Calculated properties

With rSCAN, we obtain for cubic Ti3AlC in Pm-3m, No. 221 a formation energy of -0.7 eV per atom.

With LDA, we obtain for KGaF4 in I-4m2 (remark: without LO-TO splitting) a highest zone-center phonon of 624 cm⁻¹.

Calculations on orthorhombic AlB3As4 in Imm2, No. 44 with LDA (remark: doubtful) yield a density of states within about 0.2 eV of the Fermi level of 0.045 states/eV per atom.

With LDA, we obtain for trigonal TiCoNiSi6 in P3m1, No. 156 (uniaxial strain ε = +1% along [11-20]) a density of states within about 0.2 eV of the Fermi level of 0.272 states/eV per atom.

Calculations on rhombohedral Mg3Zn2O5 in R-3m, No. 166 ([1-100]–[11-20] shear strain: +1.12%) with AM05 yield a calculated band gap of 2.4 eV.

With PBEsol, we obtain for orthorhombic FeNiB2 in Pmc2_1, No. 26 (uniaxial strain ε = -0.8% along [010]) a calculated band gap of 0.0 eV.

Calculations on cubic Cr3Si in Fm-3m, No. 225 (+2% (110) biaxial strain) with PBEsol (remark: doubtful) yield a density of 6.610 g/cm³, a mean distance to the nearest neighbour of 2.437 Å, a shortest distance from Cr to its first shell of neighbours of 2.435 Å, a longest distance from Cr to its first shell of neighbours of 2.501 Å and a strain normal to the (110) plane of -1.477 %. Measurements on unstrained Cr3Si (Pm-3n) find a density of 6.46 g/cm³ (X-ray density).

With PBEsol+D3, we obtain for orthorhombic Al3PAs2 in Cmc2_1, No. 36 (uniaxial strain ε = +1.5% along [010]) an electron effective mass of 0.31 electron masses.

Calculations on cubic RuTi in Pm-3m, No. 221 with LDA yield an elastic constant C44 of 93.62 GPa, a Poisson's ratio (Hill average) of 0.294, a longitudinal speed of sound in a polycrystal of 6.731 km/s, a transverse speed of sound in a polycrystal of 3.633 km/s and an elastic Debye temperature of 503.1 K.

With rev-vdW-DF2, we obtain for cubic SrTiO3 in Pm-3m a volume of 12 Å³ per atom. When it is measured, the volume is 11.91 Å³/atom (diffraction).

Calculations on cubic Li6HgCl8 in Fm-3m, No. 225 with PBE (remark: doubtful) yield a hole mass (harmonic mean over directions) of 1.405 m_e.

Calculations on rhombohedral Sc2ZnO4 in R3m, No. 160 with MACE-MPA-0 (machine-learned potential) yield a bulk modulus of 147 GPa.

With PET-OMat-S (machine-learned potential), we obtain for CuAu-ordered GaAlN2 (-1.5% (110) biaxial strain) an energy relative to the unstrained cell of 4.452 meV/atom and a mean in-plane stress, positive in tension of -4.351 GPa.

Calculations on double perovskite Ba2LiOsO6 with PBEsol (remark: doubtful: the smearing may have much effect on the result) yield a magnetic moment of 0.0 μB per atom.

Calculations on TaNbCr4 in F-43m (-1% biaxial strain in the (001) plane) with SevenNet-l3i5 (machine-learned potential) yield an energy relative to the unstrained cell of 1.966 meV/atom and a mean in-plane stress, positive in tension of -2.274 GPa.

With r²SCAN, we obtain for tiemannite (HgSe) a volume of 30 Å³ per atom. As measured, it has a volume of 27.98 Å³/atom (diffraction).